DFT results

## orthorhombic PdScSi [Pnma]
DFT-PBEsol results
density of states N(E) averaged over approximately EF ± 0.4 eV: 0.635 states/eV per atom

## triclinic Cs3F6Y [P-1], oxygen-on-fluorine substitution (O_F) (site 1 of 3), 1 of 18 replaced
DFT-r2SCAN results
net spin magnetization integrated over the cell: 1 μ_B
highest spin magnetic moment among all atomic sites: 0.737 μ_B

## tetragonal CaCu2Zn2 [I4/mmm]
DFT-HSE06 results
density of states N(E) averaged over approximately EF ± 0.4 eV: 0.369 states/eV per atom

## (110) tetragonal Ni2VZn surface [P4/mmm], 7.2 Å thick
DFT-PBEsol results
density of states N(E) averaged over approximately EF ± 0.2 eV: 0.989 states/eV per atom

## (010) monoclinic AgITe surface [C2/m], 8.4 Å thick
DFT (LDA) results
remark: doubtful: it includes the strain energy of another functional's geometry
surface energy σ: 0.5 J/m2

## AuAg4In [Cmmm], (010) surface, 12.5 Å film
DFT-HSE06 results
E_vac − EF: 4.1 eV

## FeCo4Ni7 [P-1], (001) surface, 6.0 Å film
MEAM (force field) results
surface energy σ: 1.7 J/m2

## monoclinic ordered AlTa0.5Nb0.5O4 [C2], neutral tantalum on the aluminum site (Ta_Al) (site 2 of 2), 24-atom supercell, elemental reference states
PET-OMat-S (machine-learned potential) results
E_form: 2.6 eV

## Lu2Pt10AsP [I4/mmm]
PET-MAD-S 1.6 (machine-learned potential) results
polycrystalline shear wave velocity: 1.703 km s⁻¹
θD^el: 224.8 K

## (110) orthorhombic AsIn2N surface [Pmc21], 13.5 Å thick
DFT-HSE06 results
CBM depth below vacuum: 4.6 eV

## HfSn3O8 [Cm], neutral Sn vacancy (site 3 of 3), 36-atom cell
DFT-r2SCAN results
net spin magnetization integrated over the cell: 4 μ_B
highest spin magnetic moment among all atomic sites: 0.845 μ_B

## PdAg4Sn [C2/m], (100) surface, 8.6 Å film
DFT-r2SCAN results
remark: doubtful
E_vac − EF: 4.2 eV

## orthorhombic tin monoxide [Pca21]
r2SCANh results
calculated band gap Eg: 2.4 eV
experiment: SnO (P4/nmm): band gap = 0.7 eV

## rhombohedral OZr3 [R-3c], selenium-on-oxygen substitution (Se_O), 1 of 8 replaced
rSCAN results
remark: doubtful: it includes the strain energy of another functional's geometry
substitutional energy: 4.9 eV

## tetragonal Pd4Ti4Zn [I4/mmm], neutral zinc on the titanium site (Zn_Ti), 27-atom simulation cell
DFT-HSE06 results
density of states N(E) averaged over approximately EF ± 0.4 eV: 0.564 states/eV per atom

## WPt12 [Im-3]
r2SCAN+SOC results
density of states N(E) averaged over approximately EF ± 0.4 eV: 0.979 states/eV per atom

## hexagonal Ge3Hf5 [P63/mcm], nickel-on-germanium substitution (Ni_Ge), 1 of 12 replaced
DFT-HSE06 results
remark: doubtful
substitutional energy: 1.5 eV

## rhombohedral ordered Sn0.5Ge1.5SiN4 [R-3m], antimony-on-silicon substitution (Sb_Si), 1 of 4 replaced
DFT-PBEsol results
substitutional energy: 4.4 eV

## (100) tetragonal FeGaPt2 surface [I4/mmm], 5.8 Å thick
DFT-PBEsol results
density of states N(E) averaged over approximately EF ± 0.2 eV: 0.744 states/eV per atom
spin polarization near the Fermi level: -54.40 %
highest spin magnetic moment among all atomic sites: 3.159 μ_B

## (110) monoclinic AuBi2In6 surface [P2/m], 7.6 Å thick
DFT-r2SCAN results
average nearest-neighbor distance ⟨dNN⟩: 2.886 Å
film thickness measured between the outermost atomic centers: 5.883 Å
minimum nearest-neighbour distance: 2.798 Å

## (100) tetragonal Fe2Ge2Np surface [I4/mmm], 4.0 Å thick
DFT-PBEsol results
E_vac − EF: 4.4 eV

## (001) tetragonal AlTi8 surface [I4/mmm], 3.9 Å thick
HSE03 results
density of states N(E) averaged over approximately EF ± 0.2 eV: 0.946 states/eV per atom

## (101) tetragonal AgF4La surface [P4/mmm], 13.2 Å thick
vdW-DF-cx results
remark: doubtful: it includes the strain energy of another functional's geometry
surface energy σ: 0.5 J/m2

## trigonal InSiTe3 [P-31m]
vdW-DF3-opt1 results
formation energy from the elements: -0.2 eV atom⁻¹